- 21H-SiC: r²SCAN (remark: without LO-TO splitting) top optical phonon 973 cm-1; vs measured: SiC (3C (zinc blende), F-43m): highest zone-centre phonon = 797.5 cm⁻¹ (292 K, FTIR reflectance)
- orthorhombic AsPO5 (space group P212121, no. 19), holes: r2SCAN+SOC (remark: The holes are so heavy that they may hop rather than move in bands, which the calculation assumes) Seebeck coefficient at 600 K (doping 1e+18 per cm³) 809 μV/K, Seebeck coefficient at 600 K (doping 1e+19 per cm³) 611 μV/K, Seebeck coefficient at 600 K (doping 1e+20 per cm³) 412 μV/K, Seebeck coefficient at 600 K (doping 1e+21 per cm³) 210 μV/K
- 4H-ZnSe: r2SCAN+SOC undoped Seebeck coefficient (a, 900 K) -733 μV/K, undoped Seebeck coefficient (c, 900 K) -778 μV/K
- monoclinic CuUO4 (copper uranium oxide) (space group P21/c, no. 14), at 300 kelvin: r²SCAN frequency below which heat is carried (50%) 56 cm-1, frequency below which heat is carried (90%) 157 cm-1
- tetragonal Mn(AsF6)2 (space group I-42d, no. 122): r2SCAN+U (remark: without LO-TO splitting) top optical phonon 765 cm-1
- Zr6GaBi2 (space group P-62m): r²SCAN superconducting temperature at other mu star (0.10) 0.00 K, superconducting temperature at other mu star (0.16) 0.00 K
- MgCd4O5 (space group I4/m): r2SCAN+SOC (remark: The undoped crystal's own electrons and holes change the coefficient by 10 μV/K or more up to 10¹⁹ per cm³ at 600 K and up to 10²⁰ at 900 K, and the second set's often at heavier doping and lower temperature too. Those values, of which some even have their sign reversed, hang on the gap, and on giving electrons and holes the same relaxation time. r2SCAN usually makes a gap too narrow. HSE06 gives these bands a gap of 1.33 eV) undoped Seebeck coefficient (600 K) -287 μV/K, undoped Seebeck coefficient (900 K) -184 μV/K
- Cu2Cd Laves phase (space group P63/mmc, no. 194): r²SCAN superconducting temperature at other mu star (0.10) 0.00 K, superconducting temperature at other mu star (0.16) 0.00 K